trigonal Cu₂PbSrO₂S₂ (space group P3m1) by rVV10 → volume per atom 18.9 Å³/atom
monoclinic Sn₃Ge₃Se₂S₂Te₂ (space group Cm) by r²SCAN → volume per atom 26.8 Å³/atom
tetragonal CuNi₂Co₃ intermetallic (space group P4/mmm) by r²SCAN → volume per atom 10.8 Å³/atom
rhombohedral Y₂ZnNi₃ intermetallic (space group R3̄m) by MS1 → volume per atom 15.9 Å³/atom
trigonal yttrium scandium indium nitride (YScInN₃) (space group P3m1), -2.25% biaxial strain in the (10-10) plane by PET-MAD-S 1.6 (machine-learned potential) → volume per atom 12.4 Å³/atom
V8NiPd (space group Cmmm) by HSE03 → volume per atom 13.0 Å³/atom
MgVI4 (space group R-3m), +3.6% uniaxial strain along [11-20] by HSE06+D3(BJ) → volume per atom 31.9 Å³/atom
tetragonal indium gallium aluminum antimonide (InGa₂AlSb₄) (space group I4̄), +1% uniaxial strain along [110] by r2SCAN+SOC → volume per atom 30.6 Å³/atom
orthorhombic silver indium selenide (AgInSe₂) (space group Pmn2₁) by HISS → volume per atom 28.2 Å³/atom; vs measured: AgInSe2 (I-42d): volume 27.00 Å³/atom (diffraction)
palladinite (PdO), +3% uniaxial strain along [001] by DFT-LDA → volume per atom 12.0 Å³/atom; vs measured: unstrained PdO (P42/mmc): volume 12.23 Å³/atom (diffraction)
NaSr2LaSe4 (space group P2/m), -0.5% biaxial strain in the (001) plane by r²SCAN → volume per atom 29.4 Å³/atom
orthorhombic ZnAu₂SiS₄ (space group Pmn2₁), -2.4% biaxial strain in the (001) plane by GGA-PBEsol → volume per atom 19.6 Å³/atom
orthorhombic MgHg₄S₄Te (space group Imm2) by HISS → volume per atom 26.4 Å³/atom
orthorhombic ZrPdAl₂ intermetallic (space group Cmcm) by GGA-PBEsol → volume per atom 16.8 Å³/atom
tetragonal Rh₂NiIn₄ intermetallic (space group I4/mmm) by HSE → volume per atom 18.0 Å³/atom
monoclinic Sr₂Ag₃In intermetallic (space group Cm), at 3 GPa by GGA-PBEsol → volume per atom 24.1 Å³/atom
wurtzite-stannite HgCu₂GeS₄ (space group Pmn2₁) by r²SCAN → volume per atom 19.9 Å³/atom; vs measured: HgCu2GeS4 (I-42m): volume 19.84 Å³/atom (diffraction)
tetragonal HfNb₃CN₃ (space group P4mm) by r2SCAN+SOC → volume per atom 11.1 Å³/atom
cubic silver antimonide (Ag₂Sb) (space group Fm3̄m) by r2SCAN+D3(BJ)-ATM → volume per atom 22.9 Å³/atom
TiPtAl2 (space group P4/mmm) by EAM (force field) (remark: doubtful: it relaxed to a cell whose proportions differ from the given one's by over 8%) → volume per atom 16.1 Å³/atom
rhombohedral magnesium mercury zinc selenide (Mg₂HgZn₂Se₅) (space group R3m), +1% uniaxial strain along [11-20] by PET-OMat-S+D3(BJ) (machine-learned potential) → volume per atom 25.3 Å³/atom
rhombohedral Ti₂Pt₂GeSn (space group R3m) by rSCAN → volume per atom 18.6 Å³/atom
monoclinic gallium niobium oxide (GaNbO₄) (space group C2/m), +1.5% biaxial strain in the (010) plane by r²SCAN → volume per atom 12.7 Å³/atom; vs measured: unstrained GaNbO4 (C2): volume 12.59 Å³/atom (diffraction)
trigonal Zn₄Mg₂S₅Se (space group P3m1) by MACE-MPA-0 (machine-learned potential) → volume per atom 21.8 Å³/atom